Crystal; Space group; Case; measured; Method; Remark; Result
tetragonal SnCdO2; P4mm; -; -; r²SCAN+D3(BJ); -; V/N 16.7 Å³/atom
GeSc2Se2Te2; I-4m2; +2.25% uniaxial strain along [100]; -; SCAN; -; electron band mass 0.40 mₑ
Fe2CoNi; P2/m; -; -; EAM (force field); -; V/N 11.3 Å³/atom
W3Cu; P2/m; on the lattice of W3Ag; -; SCAN; -; electronic density of states near the Fermi level (within about 0.2 eV) 0.695 states/eV per atom
zinc-blende MnTe; -; at a pressure of 3 GPa; -; DFT-PBE; -; net magnetic moment μ 2.45 μB per atom
tetragonal Hf2Ba2O5S; I4/mmm; -; -; SevenNet-0 (machine-learned potential); -; "arithmetic mean of the Voigt and Reuss shear moduli 80.30 GPa; modulus of elasticity (Hill average) 202.9 GPa; elastic modulus C11 292.8 GPa; elastic modulus C12 77.89 GPa; elastic modulus C13 73.83 GPa; elastic modulus C33 251.6 GPa"
hexagonal Pt3Pd3GeSi2; P-6; -; -; DFT (r2SCAN); -; electronic density of states near the Fermi level (within about 0.2 eV) 0.190 states/eV per atom
hexagonal SnMgNa2; P63/mmc; -; volume = 27.85 Å³/atom (293 K, diffraction); WC; -; V/N 27.7 Å³/atom
AlB2-type HfB2; -; -; -; PW91; without LO-TO splitting; highest phonon wavenumber at q = 0 (without LO–TO splitting) 794 1/cm
BaNi2PAs; P4mm; spins alternating (110) planes; -; rVV10; doubtful; electronic density of states near the Fermi level (within about 0.4 eV) 0.703 states/eV per atom
NaLi2F3; I4/mmm; -; -; PET-MAD-S 1.6 (machine-learned potential); -; ΔHf -3.05 eV atom⁻¹
MgAl2As2; R-3m; -; -; PBE+D3(BJ); -; V/N 21.3 Å³/atom
hexagonal ScB2N3; P63/mmc; with the lattice vectors of AlB2N3; -; rev-vdW-DF2; -; "average nearest-neighbor distance 1.598 angstrom; average Sc-site bond length (3 nearest neighbors) 1.598 angstrom"
orthorhombic Sn2PbCaO6; Pmm2; -; -; DFT (LDA); doubtful: it includes the strain energy of another functional's geometry; ΔHf -2.08 eV atom⁻¹
Ag2YInSe4; I-4; -; -; PBE0@PBE; -; computed band gap 2.68 eV
monoclinic ordered Sn0.5Ge0.5S; Pm; -; -; DFT-PBEsol; -; average S-site bond length (6 nearest neighbors) 2.863 angstrom